Simulation summary

When Lu2Te3 [P2_1/m] is calculated with SevenNet-0 (machine-learned potential) (remark: without LO-TO splitting), the highest zone-center phonon is 139 cm⁻¹.
When Pd5Ag3 [Cmmm] (under uniaxial strain of +1.6% in the [010] direction, other dimensions fixed) is calculated with DFT (PBEsol), the density of states within about 0.2 eV of the Fermi level is 0.836 states/eV per atom, the energy relative to the unstrained cell is 2.417 meV/atom and the uniaxial stress, positive in tension is 3.174 GPa.
We ran DFT (PBEsol) on wurtzite BAs (under 16 GPa pressure) and found that its static dielectric constant is 9.7.
When VF5 [P4/n] (under 1.5 GPa pressure) is calculated with vdW-DF2, the volume is 13.0 Å³ per atom. In experiments on VF5 (Pnma) at ambient pressure, the volume is 14.16 Å³/atom (diffraction).